First-principles data

Li2Tm3Ge3 [Cmcm, #63] by r²SCAN => volume 20 Å³ per atom
KIn4I5 [I4/m, #87] by r2SCAN+rVV10 => volume 41 Å³ per atom
RuCd2H6 [Fm-3m, #225] by r²SCAN => volume 9 Å³ per atom
SrCa2 [Pmmn, #59] by r²SCAN => volume 48 Å³ per atom
C4H6ClLiN2 [Pca21, #29] by r2SCAN+rVV10 => volume 12 Å³ per atom [experiment: volume = 13.21 Å³/atom (170 K, diffraction)]
SrY5Zn6 [Cmmm, #65] by r²SCAN => volume 24 Å³ per atom
C3H9AlO9 [R-3, #148] by r2SCAN+rVV10 => volume 10 Å³ per atom [experiment: volume = 10.16 Å³/atom (150 K, diffraction)]
Nb3Cr3N [Fd-3m] by r²SCAN => volume 13 Å³ per atom
SrPdPtIn [R3m, #160] by r²SCAN => volume 24 Å³ per atom
KNpF5 [C2/c] by r²SCAN => volume 22 Å³ per atom
hcp platinum by r²SCAN => volume 15 Å³ per atom [experiment: Pt (Fm-3m): volume = 15.09 Å³/atom (diffraction)]
Pd4Ag4Au5 [I4/m, #87] by r²SCAN => volume 17 Å³ per atom
CoIr [C2/m, #12] by r²SCAN => volume 13 Å³ per atom
Mg3SnSe4 [I-42m, #121] by r2SCAN+rVV10 => volume 29 Å³ per atom
Y4PS3 [I4/mmm, #139] by r²SCAN => volume 22 Å³ per atom
FeNi6Pt [P-6m2] by r²SCAN => volume 11 Å³ per atom